Calculated properties

When C3Se8 (P-1) (at 1 GPa) is calculated with HSE06+D3, the a is 4.490 Å, the b-axis lattice constant is 9.521 Å, the c-axis length is 12.31 Å, the crystal density is 4.352 g cm⁻³, the average nearest-neighbour interatomic distance is 1.893 Å and the mean first-shell distance ⟨R⟩ for the Se site is 2.086 Å.
We ran PBEsol+D3(BJ) on InBi2O4F (C2/m, monoclinic) (biaxially strained by +0.8% in the (001) plane) and found that its computed minimum direct band gap is 2.104 eV.
We ran r2SCAN+D3(BJ) on C18H15ClF3NO (P1, triclinic) and found that its E_form is -0.3 eV atom⁻¹.
We ran SevenNet-l3i5 (machine-learned potential) on Ni3CoGeSi3 (R3, rhombohedral) (remark: without LO-TO splitting) and found that its highest-frequency Γ mode without LO–TO splitting is 382 cm⁻¹.
We ran PBEsol on Sr2Hg3ZnGa4 (P-4m2) and found that its mean density of states in a window of roughly ±0.2 eV centred on E_F is 0.342 states/eV per atom.
We ran PBEsol on rock-salt InN (remark: without LO-TO splitting) and found that its highest-frequency Γ mode without LO–TO splitting is 273 cm⁻¹. Experimentally, InN (F-43m) has a highest zone-centre phonon of 457 cm⁻¹ (film, Raman scattering).
When Pt6IrFe (I4/mmm, tetragonal) is calculated with r2SCAN, the E_form is -0.1 eV atom⁻¹.
We ran HSE06 on InNiAu2 (I4/mmm, tetragonal) and found that its wavenumber of the lowest-lying optical phonon at the Brillouin zone centre (negative if imaginary) is 68.23 cm⁻¹.
When HgSnSeTe (Amm2) is calculated with LDA, the mean density of states in a window of roughly ±0.2 eV centred on E_F is 0.379 states/eV per atom and the Fermi velocity averaged over the Fermi surface is 9.538 10⁵ m/s.
When Ta5TiGe3 (R3, rhombohedral) (biaxially strained by +1.6% in the (0001) plane) is calculated with LDA, the mean density of states in a window of roughly ±0.2 eV centred on E_F is 0.488 states/eV per atom.
We ran HSE06+D3 on C20H14N2 (P-1, triclinic) (P = 1 GPa) and found that its m_e* is 2.72 m₀.
When Ba2SbBr (R-3m, rhombohedral) is calculated with HSE06, the C33 is 25.38 GPa, the C44 is 12.08 GPa, the VRH Poisson's ratio is 0.267, the polycrystalline longitudinal elastic wave velocity v_l is 2.833 km s⁻¹, the transverse elastic wave velocity in the polycrystal is 1.599 km s⁻¹ and the Θ_D (elastic) is 151.2 K.
When Mn3TaSc2 (P4/mmm, tetragonal) is calculated with MACE-MPA-0 (machine-learned potential), the C44 is 48.64 GPa, the VRH Poisson's ratio is 0.213, the polycrystalline longitudinal elastic wave velocity v_l is 4.373 km s⁻¹, the transverse elastic wave velocity in the polycrystal is 2.640 km s⁻¹ and the Θ_D (elastic) is 345.8 K.
When SO2 (Aea2, orthorhombic) is calculated with PBEsol+D3(BJ), the harmonic average of the effective mass of holes over crystal directions is 2.109 m₀.
We ran r2SCAN on Pd4Cr3 (I4/mmm, tetragonal) and found that its atomic volume is 13 Å^3/atom.
We ran MACE-MPA-0 (machine-learned potential) on Al2ScBaO6 (R-3, rhombohedral) (remark: without LO-TO splitting) and found that its highest-frequency Γ mode without LO–TO splitting is 523 cm⁻¹.
We ran MS-B86bl on CuSr (Pm-3m, cubic) and found that its E_form is 0.1 eV atom⁻¹.
When Lu2S3 (Fddd) is calculated with mBEEF, the median of the optical transition energies is 6.616 eV.
When Au3Ca2As4 (P4mm, tetragonal) is calculated with r2SCAN, the crystal density is 8.370 g cm⁻³, the average nearest-neighbour interatomic distance is 2.742 Å, the a is 4.217 Å, the c-axis length is 10.83 Å and the mean first-shell distance ⟨R⟩ for the Au site is 2.671 Å.
We ran r2SCAN on Co3Ti (Fm-3m, cubic) and found that its crystal density is 7.722 g cm⁻³, its average nearest-neighbour interatomic distance is 2.503 Å, its a is 5.781 Å and its average distance from the Co site to its 8 nearest neighbors is 2.503 Å.
We ran PBEsol+DMFT on Rh3VCa2 (R-3m, rhombohedral) and found that its highest long-lived on-site d-electron moment in the paramagnetic (PM) phase is 0.624 μ_B, its largest instantaneous d-shell magnetic moment is 2.038 μ_B and its QP mass enhancement is 1.381.
We ran SCAN on HgGeTeO6 (P312, trigonal) and found that its E_form is -1.2 eV atom⁻¹.
We ran r2SCAN+D3(BJ)-ATM on BiAc2Li4Cs2Sb3 (Cm, monoclinic) (remark: doubtful: it includes the strain energy of another functional's geometry) and found that its E_form is -1.0 eV atom⁻¹.
When WNbTaHfSi2 (Ama2, orthorhombic) is calculated with HSE06 (remark: doubtful: it includes the strain energy of another functional's geometry), the E_form is -0.6 eV atom⁻¹.